FeF3 in Cmmm by r2SCAN+U → volume 15.5 Å³/atom [expt.: FeF3 (R-3c): volume = 12.98 Å³/atom (diffraction)]
LiBa4N3 in R3m by rev-vdW-DF2 → volume 24.2 Å³/atom
LaAl(BO3)2 in R-3 by DFT-r2SCAN → volume 10.5 Å³/atom
Cs3SbS4 in Cmc21 by DFT-r2SCAN → volume 38.0 Å³/atom [expt.: Cs3SbS4 (Pnma): volume = 36.21 Å³/atom (298 K, diffraction)]
Ga4B9N9S4 in P3m1 by r2SCAN+rVV10 → volume 13.4 Å³/atom
RbBaAlF6 in F-43m by DFT-r2SCAN → volume 15.1 Å³/atom
Cs2HgRhF6 in Fm-3m by DFT-r2SCAN → volume 18.3 Å³/atom
SiBr3F in Pnma by r2SCAN+D4 → volume 31.2 Å³/atom
Nb2CBi in P63/mmc by DFT-r2SCAN → volume 16.9 Å³/atom
MnFe2TiS4 in P-42m by DFT-r2SCAN → volume 21.6 Å³/atom
BiBO3 in P6322 by DFT-r2SCAN → volume 13.1 Å³/atom [expt.: BiBO3 (P21/c): volume = 13.07 Å³/atom (diffraction)]
Ta2WOs in P42/mmc by DFT-PBE → volume 16.7 Å³/atom
B19 TiPt in Pmma by DFT-r2SCAN → volume 15.5 Å³/atom [expt.: TiPt (Pm-3m): volume = 16.26 Å³/atom (diffraction)]
Pd2SbTe in P-6m2 by DFT-r2SCAN → volume 21.3 Å³/atom
Pt3CuB in R-3c by DFT-r2SCAN → volume 13.6 Å³/atom
NaCuTe in I4mm by r2SCAN+rVV10 → volume 22.1 Å³/atom [expt.: NaCuTe (P4/nmm): volume = 22.73 Å³/atom (diffraction)]